Calculated properties

compound & symmetry & system & theory & remark & highest zone-center phonon frequency [cm⁻¹] & lab value \\
\hline
intermetallic AgCu5 & P4/mmm & under uniaxial strain of +1.5% in the [110] direction & HSE06 & without LO-TO splitting & 222 & - \\
intermetallic Ta2Nb7 & C2/m & ε_biax = -2% in the (100) plane & r2SCAN & without LO-TO splitting & 203 & - \\
intermetallic Ni2AgSn & Cmcm & - & PBEsol & without LO-TO splitting & 237 & - \\
Sc6NiRu2Ir3 & C2/m & +2% uniaxial strain along [010] & PBEsol & without LO-TO splitting & 287 & - \\
cesium copper gold oxide (Cs2CuAuO4) & Amm2 & - & MACE-MPA-0+D3(BJ) (machine-learned potential) & doubtful: it relaxed to a cell whose proportions differ from the given one's by over 8%; without LO-TO splitting & 602 & - \\
Cu10InSn & C2/m & -0.8% biaxial strain in the (010) plane & PBEsol & without LO-TO splitting & 245 & - \\
ordered Cd0.25Mg0.75O & R-3m & - & r2SCAN & without LO-TO splitting & 640 & - \\
intermetallic Ti3Pd2 & I4/mmm & - & PBEsol & without LO-TO splitting & 264 & - \\
lithium barium phosphide (Li4BaP2) & R-3m & - & SevenNet-0+D3(BJ) (machine-learned potential) & without LO-TO splitting & 391 & - \\
ordered Si0.25Ge0.75O2 & P-4 & ε_biax = +2.4% in the (001) plane & MACE-MPA-0 (machine-learned potential) & without LO-TO splitting & 985 & - \\
Al5AsGaP5 & Cm & +2% (001) biaxial strain, out-of-plane dimension fixed & r2SCAN & without LO-TO splitting & 432 & - \\
HfTiSe2Te2 & P-3m1 & +1.5% uniaxial strain along [11-20] & rVV10 & without LO-TO splitting & 248 & - \\
orthorhombic BeSiN2 & Pna21 & -0.8% biaxial strain in the (001) plane & PBEsol & without LO-TO splitting & 942 & - \\
intermetallic Pd4InGaAl4 & C2/m & under uniaxial strain of -3% in the [001] direction & r2SCAN & without LO-TO splitting & 338 & - \\
ordered LuTe0.5S0.5 & R-3m & - & SevenNet-l3i5 (machine-learned potential) & without LO-TO splitting & 283 & - \\
Cu2S3Si & Imm2 & same cell size and shape as Cu2GeS3 & PET-OMat-S (machine-learned potential) & without LO-TO splitting & 505 & - \\
AlSiTe3 & C2/m & - & rVV10 & without LO-TO splitting & 467 & - \\
chalcopyrite zinc germanium diarsenide & - & - & PBEsol & without LO-TO splitting & 268 & highest zone-centre phonon = 276 cm⁻¹ (room-temperature micro-Raman) \\
As2CuO2Y2Zn & P-4m2 & ε_biax = +2.4% in the (110) plane & HSE06 & without LO-TO splitting & 544 & - \\
AgBSe2 & I-42d & - & PET-MAD-S 1.6 (machine-learned potential) & without LO-TO splitting & 566 & - \\
LaPtBiO6 & P312 & - & HISS & without LO-TO splitting & 696 & - \\
SrLaSi4 & I-4m2 & - & PET-MAD-S 1.6 (machine-learned potential) & without LO-TO splitting & 424 & - \\
magnesium beryllium zinc telluride (MgBeZn4Te6) & P3m1 & - & r2SCAN & without LO-TO splitting & 467 & - \\
As4BGaIn2 & P3m1 & - & PBEsol & without LO-TO splitting & 579 & - \\
Se5Sn3Te & R3 & ε_biax = +1.5% in the (0001) plane & LDA & without LO-TO splitting & 225 & - \\
FeSi-type ruthenium monosilicide & - & - & rVV10 & without LO-TO splitting & 426 & - \\
AsB3PSb & P3m1 & - & PET-MAD-S 1.6 (machine-learned potential) & without LO-TO splitting & 790 & - \\
intermetallic LuRhAu2 & P4/mmm & same cell size and shape as ScRhAu2 & HISS & without LO-TO splitting & 188 & - \\
barium chromium nickel arsenide (BaCrNiAs2) & I-4m2 & - & r2SCAN & doubtful; without LO-TO splitting & 284 & - \\
barium phosphide (Ba2P) & I41/amd & - & HSE06 & without LO-TO splitting & 206 & - \\
As2BiLa3 & P-3m1 & - & r2SCAN & without LO-TO splitting & 176 & - \\
La4AlGa3 & Cm & +2% biaxial strain in the (001) plane, other dimensions held & PBEsol & without LO-TO splitting & 266 & - \\